Simulation summary

crystal, symmetry, case, measured, functional, remark, result
AgCuIn, I4mm, -, -, r2SCAN+SOC, -, average volume per atom 16.8 A^3/atom
WV3N4, Cmm2, -, -, hybrid DFT (HSE06), -, average volume per atom 8.7 A^3/atom
NiIn2SnBi, P3m1, -, -, DFT-PBEsol, -, bulk elastic modulus 60 GPa
t-LaNbO4, -, +1.6% biaxial strain in the (001) plane, unstrained LaNbO4 (C2/c): volume 13.95 Å³/atom (diffraction), hybrid DFT (HSE06), -, average volume per atom 14.4 A^3/atom
ZnCuSi, F-43m, -, -, SCAN+rVV10, -, computed band gap 0.00 eV
HfZr5Al3N3, Cm, on the lattice of HfZr5Ga3N3, -, DFT-PBEsol, -, minimum optical phonon frequency ω_min at the Γ point (imaginary modes negative) 105.0 cm-1
FeNi2HgN, P4/mmm, -, -, DFT (LDA), -, computed band gap 0.00 eV
K2NaBi, P6_3/mmc, -, -, r2SCAN+D3(BJ)-ATM, -, formation energy -0.54 eV atom⁻¹
MoNb5N6, P-6m2, -, -, MACE-MPA-0 (machine-learned potential), -, Hill shear modulus 147.1 GPa; polycrystalline Young's modulus (Hill) 383.9 GPa; C11 528.7 GPa; C12 192.1 GPa; C13 239.7 GPa; C33 557.1 GPa
Mg2SnGeAs4, I-4, -, -, MACE-MPA-0 (machine-learned potential), without LO-TO splitting, highest-frequency Γ mode without LO–TO splitting 287 cm-1
Sr3Be3Sb2AsH3, R3, -, -, HISS+SOC, -, orientationally averaged effective hole mass (harmonic average) 0.508 m₀; Hill shear modulus 45.77 GPa; polycrystalline Young's modulus (Hill) 108.1 GPa; ω_max(Γ) of the simulation cell 1514 cm-1; enthalpy of mixing ΔH_mix from the P3m1 end members SrBeAsH and SrBeSbH 6.960 meV atom⁻¹; Poisson's ratio (Hill) 0.181
BaBi2O6, P-31m, -, band gap 1.93 eV (PbSb2O6 type), DFT-PBEsol, -, computed band gap 1.49 eV